Simulation summary

In3GaAl2Sb6 (space group Pmm2) / GGA-PBEsol / lattice parameter along the a axis: 4.473 Å / lattice constant b: 13.43 Å / lattice constant c: 6.323 Å / mass density: 5.241 g/cm^3 / nearest-neighbor distance averaged over all atoms: 2.708 Å
Sr4BiTe2Br (space group I4/mmm) / HSE / lattice parameter along the a axis: 6.666 Å / lattice constant c: 13.51 Å / mass density: 4.950 g/cm^3 / nearest-neighbor distance averaged over all atoms: 3.306 Å
AgGaSeTe (space group Cc), under 6 GPa / HSE / lattice parameter along the a axis: 8.537 Å / lattice constant b: 8.532 Å / lattice constant c: 6.905 Å / mass density: 6.295 g/cm^3 / nearest-neighbor distance averaged over all atoms: 2.468 Å / smallest first-neighbour distance of gallium: 2.377 Å
CoNiAgIr (space group Pmm2) / r²SCAN / lattice parameter along the a axis: 2.708 Å / lattice constant b: 4.216 Å / lattice constant c: 4.798 Å / mass density: 12.66 g/cm^3 / nearest-neighbor distance averaged over all atoms: 2.549 Å / smallest first-neighbour distance of nickel: 2.475 Å
Sn3O4 (space group P21/c), +1.2% biaxial strain in the (100) plane / r²SCAN+rVV10 / lattice parameter along the a axis: 8.087 Å / lattice constant b: 4.904 Å / lattice constant c: 5.818 Å / mass density: 6.070 g/cm^3 / nearest-neighbor distance averaged over all atoms: 2.072 Å / smallest first-neighbour distance of oxygen: 2.067 Å
Pt4AgTiCu4 (space group Pmmm), at 10 GPa / r²SCAN / lattice parameter along the a axis: 2.775 Å / lattice constant b: 3.514 Å / lattice constant c: 13.70 Å / mass density: 14.79 g/cm^3 / nearest-neighbor distance averaged over all atoms: 2.615 Å / smallest first-neighbour distance of platinum: 2.594 Å
silicon dioxide (space group Cc), (010) biaxial strain, ε = -0.8% / r²SCAN / lattice parameter along the a axis: 5.013 Å / lattice constant b: 8.604 Å / lattice constant c: 8.215 Å / mass density: 2.254 g/cm^3 / nearest-neighbor distance averaged over all atoms: 1.607 Å / smallest first-neighbour distance of silicon: 1.603 Å; vs observed: SiO2 (Cc): a = 18.49, b = 4.991 Å (single crystal, single-crystal X-ray diffraction, on the paper's own axes); unstrained SiO2 (low tridymite (monoclinic), Cc): density 2.27 g/cm³ (293 K)
CdI2-type SiS2 (space group P-3m1), +1.5% biaxial strain in the (0001) plane / HSE06+D3 / lattice parameter along the a axis: 3.306 Å / lattice constant c: 5.938 Å / mass density: 2.724 g/cm^3 / nearest-neighbor distance averaged over all atoms: 2.304 Å / smallest first-neighbour distance of sulfur: 2.304 Å / longest S–X distance (X = first-shell neighbor): 2.304 Å; vs observed: unstrained SiS2 (Ibam): density 2020 kg/m³ (298 K)
K2O (space group Pnma) / r²SCAN / lattice parameter along the a axis: 6.817 Å / lattice constant b: 4.291 Å / lattice constant c: 8.109 Å / mass density: 2.638 g/cm^3 / nearest-neighbor distance averaged over all atoms: 2.663 Å; vs observed: K2O (phase not stated): density 2.32 g/cm³ (293 K, cubic)
LiNbO3-type ZnTiO3 (space group R3c), -3% uniaxial strain along [0001] / r²SCAN / lattice parameter along the a axis: 5.121 Å / lattice constant c: 13.34 Å / mass density: 5.304 g/cm^3 / nearest-neighbor distance averaged over all atoms: 1.891 Å / smallest first-neighbour distance of titanium: 1.863 Å / longest Ti–X distance (X = first-shell neighbor): 1.863 Å; vs observed: unstrained ZnTiO3 (LiNbO3 type, R3c): a = 5.095, c = 13.718 Å; unstrained ZnTiO3 (R-3): density 5.16 g/cm³
In2Al2As3Sb (space group Cm) / r²SCAN / lattice parameter along the a axis: 14.01 Å / lattice constant b: 4.255 Å / lattice constant c: 7.364 Å / mass density: 4.838 g/cm^3 / nearest-neighbor distance averaged over all atoms: 2.529 Å / lattice parameter β (conventional cell): 99.78 deg
CaScZn4 (space group Pmmm), -2% biaxial strain in the (001) plane / r²SCAN / lattice parameter along the a axis: 3.271 Å / lattice constant b: 4.304 Å / lattice constant c: 7.781 Å / mass density: 5.252 g/cm^3 / nearest-neighbor distance averaged over all atoms: 2.656 Å / smallest first-neighbour distance of calcium: 3.038 Å
AgBiOSe (space group P4/nmm), (110) biaxial strain, ε = +1.5% / HSE / lattice parameter along the a axis: 4.006 Å / lattice constant c: 9.655 Å / mass density: 8.830 g/cm^3 / nearest-neighbor distance averaged over all atoms: 2.567 Å / smallest first-neighbour distance of bismuth: 2.345 Å / longest Bi–X distance (X = first-shell neighbor): 2.345 Å
ordered Mg0.5Zn0.5O (space group P4/mmm), under 5 GPa / r²SCAN / lattice parameter along the a axis: 2.974 Å / lattice constant c: 4.198 Å / mass density: 5.442 g/cm^3 / nearest-neighbor distance averaged over all atoms: 2.099 Å / smallest first-neighbour distance of magnesium: 2.099 Å / longest Mg–X distance (X = first-shell neighbor): 2.103 Å
Si5C3 (space group Amm2), under 4 GPa / GGA-PBEsol / lattice parameter along the a axis: 2.762 Å / lattice constant b: 6.487 Å / lattice constant c: 10.52 Å / mass density: 3.108 g/cm^3 / nearest-neighbor distance averaged over all atoms: 1.819 Å / smallest first-neighbour distance of silicon: 1.842 Å
Pt7Ni2 (space group P-31m), under 7.5 GPa / r²SCAN / lattice parameter along the a axis: 4.721 Å / lattice constant c: 6.596 Å / mass density: 19.34 g/cm^3 / nearest-neighbor distance averaged over all atoms: 2.639 Å / smallest first-neighbour distance of platinum: 2.637 Å / longest Pt–X distance (X = first-shell neighbor): 2.839 Å
calcium magnesium dioxide (space group Pmmn), (001) biaxial strain, ε = +2.4% / r²SCAN / lattice parameter along the a axis: 3.224 Å / lattice constant b: 4.709 Å / lattice constant c: 6.328 Å / mass density: 3.332 g/cm^3 / nearest-neighbor distance averaged over all atoms: 2.195 Å / smallest first-neighbour distance of calcium: 2.318 Å
IrIn (space group Pm-3m) / r²SCAN / lattice parameter along the a axis: 3.225 Å / mass density: 15.21 g/cm^3 / nearest-neighbor distance averaged over all atoms: 2.793 Å / average distance d_avg from Ir to the 8 nearest atoms: 2.793 Å
GaAlPSb (space group Pmm2), (010) biaxial strain, ε = +1% / r²SCAN / lattice parameter along the a axis: 4.081 Å / lattice constant b: 4.145 Å / lattice constant c: 5.878 Å / mass density: 4.165 g/cm^3 / nearest-neighbor distance averaged over all atoms: 2.477 Å / smallest first-neighbour distance of aluminum: 2.423 Å
Si4C3Ge (space group Pmm2), at 3 GPa / r²SCAN / lattice parameter along the a axis: 3.098 Å / lattice constant b: 6.720 Å / lattice constant c: 4.649 Å / mass density: 3.791 g/cm^3 / nearest-neighbor distance averaged over all atoms: 1.948 Å / smallest first-neighbour distance of germanium: 2.288 Å
GaAlP2 (space group P-4m2), +1% biaxial strain in the (001) plane / r²SCAN / lattice parameter along the a axis: 3.903 Å / lattice constant c: 5.408 Å / mass density: 3.199 g/cm^3 / nearest-neighbor distance averaged over all atoms: 2.373 Å / smallest first-neighbour distance of gallium: 2.376 Å / longest Ga–X distance (X = first-shell neighbor): 2.376 Å
CaPdCoP2 (space group F222) / r²SCAN / lattice parameter along the a axis: 5.656 Å / lattice constant b: 5.655 Å / lattice constant c: 9.680 Å / mass density: 5.736 g/cm^3 / nearest-neighbor distance averaged over all atoms: 2.467 Å / average distance d_avg from Co to the 4 nearest atoms: 2.377 Å
YNiAuZn (space group R3m), (0001) biaxial strain, ε = +2.25% / r²SCAN / lattice parameter along the a axis: 4.373 Å / lattice constant c: 13.48 Å / mass density: 9.144 g/cm^3 / nearest-neighbor distance averaged over all atoms: 2.630 Å / smallest first-neighbour distance of nickel: 2.534 Å / longest Ni–X distance (X = first-shell neighbor): 3.064 Å
Ga7AlN5As3 (space group P3m1), -1.5% biaxial strain in the (0001) plane / GGA-PBEsol / lattice parameter along the a axis: 6.857 Å / lattice constant c: 5.760 Å / mass density: 5.734 g/cm^3 / nearest-neighbor distance averaged over all atoms: 2.032 Å / smallest first-neighbour distance of aluminum: 2.018 Å / longest Al–X distance (X = first-shell neighbor): 2.034 Å
1T-platinum(IV) selenide / r²SCAN+rVV10 / lattice parameter along the a axis: 3.729 Å / lattice constant c: 5.277 Å / mass density: 9.227 g/cm^3 / nearest-neighbor distance averaged over all atoms: 2.515 Å / average distance d_avg from Pt to the 6 nearest atoms: 2.515 Å; vs observed: a = 3.73, c = 5.07 Å (CdI2 type, X-ray diffraction), density 9.53 g/cm³
orthorhombic tin(II) selenide (space group Pnma), uniaxially strained by +1.6% along [100] / r²SCAN+rVV10 / lattice parameter along the a axis: 11.76 Å / lattice constant b: 4.131 Å / lattice constant c: 4.535 Å / mass density: 5.959 g/cm^3 / nearest-neighbor distance averaged over all atoms: 2.753 Å / smallest first-neighbour distance of selenium: 2.753 Å; vs observed: SnSe (low-temperature orthorhombic, Pnma): a = 11.53 Å (Pnma setting, powder XRD, on the paper's own axes); unstrained SnSe (orthorhombic, Pnma): density 6.179 g/cm³ (300 K)
LiZrRhSn (space group F-43m) / r²SCAN / lattice parameter along the a axis: 6.442 Å / mass density: 7.945 g/cm^3 / nearest-neighbor distance averaged over all atoms: 2.789 Å / smallest first-neighbour distance of tin: 2.789 Å / longest Sn–X distance (X = first-shell neighbor): 2.789 Å
chalcopyrite CuBS2, uniaxially strained by +1% along [110] / r²SCAN / lattice parameter along the a axis: 5.013 Å / lattice constant c: 8.994 Å / mass density: 4.069 g/cm^3 / nearest-neighbor distance averaged over all atoms: 2.027 Å / smallest first-neighbour distance of sulfur: 1.948 Å / longest S–X distance (X = first-shell neighbor): 1.954 Å; vs observed: unstrained CuBS2 (I-42d): a = 5.044, c = 8.947 Å (powder X-ray diffraction)
caesium nitrate (space group Pmmn) / HSE / lattice parameter along the a axis: 5.822 Å / lattice constant b: 6.201 Å / lattice constant c: 5.118 Å / mass density: 3.504 g/cm^3 / nearest-neighbor distance averaged over all atoms: 1.639 Å; vs observed: CsNO3 (P31): density 3.635 g/cm³ (X-ray)
VWPt6 (space group P-6m2) / r²SCAN / lattice parameter along the a axis: 5.493 Å / lattice constant c: 4.586 Å / mass density: 19.47 g/cm^3 / nearest-neighbor distance averaged over all atoms: 2.694 Å
ordered In0.5Ga0.5N (space group P3m1), uniaxially strained by -1% along [0001] / r²SCAN / lattice parameter along the a axis: 3.374 Å / lattice constant c: 5.455 Å / mass density: 6.563 g/cm^3 / nearest-neighbor distance averaged over all atoms: 1.993 Å / smallest first-neighbour distance of gallium: 1.919 Å / longest Ga–X distance (X = first-shell neighbor): 2.031 Å
Ba3Al2MoO9 (space group P-3m1), under 4 GPa / HSE / lattice parameter along the a axis: 5.522 Å / lattice constant c: 6.789 Å / mass density: 6.537 g/cm^3 / nearest-neighbor distance averaged over all atoms: 2.062 Å / smallest first-neighbour distance of oxygen: 1.864 Å / longest O–X distance (X = first-shell neighbor): 2.096 Å